Calculated properties

| crystal | symmetry | system | theory | result | experiment |
|---|---|---|---|---|---|
| CaF2 | Pnma | - | r2SCAN | lattice constant a 5.937 angstrom; b 3.564 angstrom; c 6.996 angstrom; mass density 3.503 g/cc; average nearest-neighbor distance 2.318 angstrom; shortest Ca nearest-neighbour distance 2.291 angstrom | a = 6.018, b = 3.614, c = 7.023 Å (single crystal, single-crystal X-ray diffraction, on the paper's own axes); CaF2 (cubic, Fm-3m): density = 3.18 g/cm³ (293 K) |
| ZnSiO3 | R32 | - | PBEsol | lattice constant a 4.916 angstrom; c 12.77 angstrom; mass density 5.271 g/cc; average nearest-neighbor distance 1.838 angstrom; shortest Si nearest-neighbour distance 1.789 angstrom; longest center-to-vertex distance in the Si coordination polyhedron 1.847 angstrom | ZnSiO3 (amorphous): density = 3.86 g/cm³ (glass) |
| zinc-blende AlP | - | -0.8% biaxial strain in the (111) plane | PBE | lattice constant a 5.484 angstrom; mass density 2.334 g/cc; average nearest-neighbor distance 2.372 angstrom; shortest Al nearest-neighbour distance 2.372 angstrom; longest center-to-vertex distance in the Al coordination polyhedron 2.383 angstrom; relative change in the (111) interplanar spacing 0.418 % | unstrained AlP (F-43m): a = 5.47 Å (300 K); unstrained AlP (zincblende, F-43m): density = 2.424 g/cm³ (calculated from crystal structure) |
| Ge5C3 | Pm | at 3 GPa | r2SCAN | lattice constant a 5.032 angstrom; b 2.769 angstrom; c 8.500 angstrom; mass density 6.130 g/cc; average nearest-neighbor distance 1.929 angstrom; average distance from the Ge site to the atoms in its nearest-neighbour shell 2.459 angstrom | - |
| Ga5AlP6 | P3m1 | -0.5% biaxial strain in the (0001) plane | PBE | lattice constant a 3.863 angstrom; c 19.22 angstrom; mass density 3.752 g/cc; average nearest-neighbor distance 2.374 angstrom; shortest Ga nearest-neighbour distance 2.374 angstrom; longest center-to-vertex distance in the Ga coordination polyhedron 2.392 angstrom | - |
| ordered Sn0.5Ge0.5Se0.75Te0.25 | Pm | - | rev-vdW-DF2 | lattice constant a 4.642 angstrom; b 4.088 angstrom; c 11.35 angstrom; mass density 5.764 g/cc; average nearest-neighbor distance 2.710 angstrom; β (conventional cell) 90.28 deg | - |
| CuPbBaO3 | Imm2 | at 2.5 GPa | PBEsol | lattice constant a 3.579 angstrom; b 4.022 angstrom; c 12.96 angstrom; mass density 8.117 g/cc; average nearest-neighbor distance 2.131 angstrom; average nearest-neighbor distance at the 7-coordinate Ba site 2.690 angstrom | - |
| alpha-LiAlO2 | R-3m | -0.5% biaxial strain in the (0001) plane | PBEsol | lattice constant a 2.789 angstrom; c 14.21 angstrom; mass density 3.431 g/cc; average nearest-neighbor distance 1.956 angstrom; shortest Li nearest-neighbour distance 2.096 angstrom; longest center-to-vertex distance in the Li coordination polyhedron 2.096 angstrom | unstrained LiAlO2 (α, R-3m): a = 2.799, c = 14.18 Å, density = 3.41 g/cm³ |
| NaNbN2 | R-3m | +1% uniaxial strain along [1-100] | r2SCAN | lattice constant a 3.147 angstrom; c 16.82 angstrom; mass density 4.999 g/cc; average nearest-neighbor distance 2.204 angstrom; shortest N nearest-neighbour distance 2.109 angstrom; longest center-to-vertex distance in the N coordination polyhedron 2.121 angstrom | unstrained NaNbN2 (R-3m): a = 3.144, c = 16.942 Å (single crystal, single-crystal diffraction) |
| KEuSb3 | Fddd | - | PBE+U | lattice constant a 9.749 angstrom; b 14.46 angstrom; c 19.70 angstrom | - |
| GaAs | P63/mmc | at 8 GPa | PBEsol | lattice constant a 3.591 angstrom; c 6.232 angstrom; mass density 6.904 g/cc; average nearest-neighbor distance 2.593 angstrom; shortest As nearest-neighbour distance 2.593 angstrom; longest center-to-vertex distance in the As coordination polyhedron 2.593 angstrom | GaAs (zincblende, F-43m) at ambient pressure: density = 5.32 g/cm³ (300 K) |
| WMoS4 | P-6m2 | at 0.5 GPa | PBE+D3(BJ) | lattice constant a 3.146 angstrom; c 12.02 angstrom; mass density 6.578 g/cc; average nearest-neighbor distance 2.402 angstrom; shortest W nearest-neighbour distance 2.406 angstrom; longest center-to-vertex distance in the W coordination polyhedron 2.406 angstrom | - |
| Pb2Co4Sr | Fmmm | - | PBE | lattice constant a 7.822 angstrom; b 11.71 angstrom; c 11.78 angstrom | - |
| LuLaO3 | P3m1 | +2% uniaxial strain along [0001] | PBEsol | lattice constant a 3.731 angstrom; c 5.990 angstrom; mass density 8.323 g/cc; average nearest-neighbor distance 2.277 angstrom; shortest Lu nearest-neighbour distance 2.162 angstrom; longest center-to-vertex distance in the Lu coordination polyhedron 2.187 angstrom | - |
| Nb4CP3 | Pmmm | at 5 GPa | PBEsol | lattice constant a 3.367 angstrom; b 4.861 angstrom; c 7.035 angstrom; mass density 6.872 g/cc; average nearest-neighbor distance 2.347 angstrom; shortest C nearest-neighbour distance 2.209 angstrom | - |
| PbGe2C | P3m1 | at 6 GPa | r2SCAN+rVV10 | lattice constant a 3.167 angstrom; c 8.268 angstrom; mass density 8.425 g/cc; average nearest-neighbor distance 2.190 angstrom; shortest Pb nearest-neighbour distance 2.411 angstrom; longest center-to-vertex distance in the Pb coordination polyhedron 2.411 angstrom | - |